r2SCAN+rVV10 predicts that Mo has a magnetic moment per atom of 0.00 Bohr magnetons per atom.

r2SCAN0 gives HoAu2 (I4/mmm) a formation energy of -0.96 eV/atom.

DFT-HSE06 gives perite (PbBiO2Cl) a theoretical energy band gap of 3.15 eV. Experiment gives it an optical gap of 2.45 eV (at an unstated temperature, by diffuse reflectance, on a powder).

PBE0 predicts that TiN has a bulk modulus B of 316 GPa. Measurements on it find a bulk modulus of 318 GPa (rock-salt).